HfSeS (P-3m1) / rev-vdW-DF2 / mean atomic volume 23.4 Å³ per atom
Ca2Ni3Ga (R-3m) / LDA / mean atomic volume 15.1 Å³ per atom
In5N2As2Sb (R3m), ε_[0001] = -2%, uniaxial / SOGGA / mean atomic volume 23.3 Å³ per atom
Hf2VIn (P4/mmm) / N12 / mean atomic volume 19.2 Å³ per atom
Lu3BiO6 (R-3) / PBEsol / mean atomic volume 14.7 Å³ per atom
CaNiSi2 (P63/mmc), ε_[0001] = +1%, uniaxial / r²SCAN+rVV10 / mean atomic volume 17.2 Å³ per atom
TiNiGe (P-6m2) / r2SCAN / mean atomic volume 13.7 Å³ per atom
PuNTe (P4/nmm), (001)-plane biaxial strain: +3% / PBEsol / mean atomic volume 18.8 Å³ per atom
Ta2O5 (C2/m), ε_[100] = -1.2%, uniaxial / r2SCAN / mean atomic volume 17.3 Å³ per atom [measured: unstrained Ta2O5 (Pmmm): volume = 12.73 Å³/atom (diffraction)]
Cs5AuO2Te (P4/mmm), +0.75% uniaxial strain along [001] / SevenNet-l3i5 (machine-learned potential) / mean atomic volume 40.6 Å³ per atom
orthorhombic inverse perovskite Sr3SiO, (001)-plane biaxial strain: -2.4% / PBEsol / mean atomic volume 24.1 Å³ per atom [measured: unstrained Sr3SiO (Pnma): volume = 25.54 Å³/atom (diffraction)]
CuBi (Pmma), (001)-plane biaxial strain: +1% / r²SCAN+D3(BJ) / mean atomic volume 21.7 Å³ per atom
Zn2SiO4-V, (100)-plane biaxial strain: -2.4% / rigid-ion Morse (force field) / mean atomic volume 9.3 Å³ per atom [measured: unstrained Zn2SiO4 (Imma): volume = 9.90 Å³/atom (diffraction)]
beta-V2O5 / rev-vdW-DF2 / mean atomic volume 11.5 Å³ per atom [measured: V2O5 (Pmmn): volume = 12.65 Å³/atom (diffraction)]
Ni4SnSb (P4mm) / OFR2 / mean atomic volume 14.1 Å³ per atom
Ge2TeSe (P4/mmm) / SCAN+rVV10 / mean atomic volume 23.9 Å³ per atom